Q: What does r²SCAN give for CoNi6Ga intermetallic (space group P4/mmm)?
A: The volume is 11 Å³ per atom.

Task: estimate the r2SCAN+U result for CsCuAlF6 (space group Imma).
Answer: volume 14 Å³ per atom

Q: What does r2SCAN+rVV10 give for SnF4 (space group Cmmm)?
A: The volume is 13 Å³ per atom.
Experiment gives SnF4 (I4/mmm) a volume of 13.01 Å³/atom (diffraction).

Task: estimate the r²SCAN result for the potassium silver lead fluoride K2Ag2PbF6 (space group C2/m).
Answer: volume 19 Å³ per atom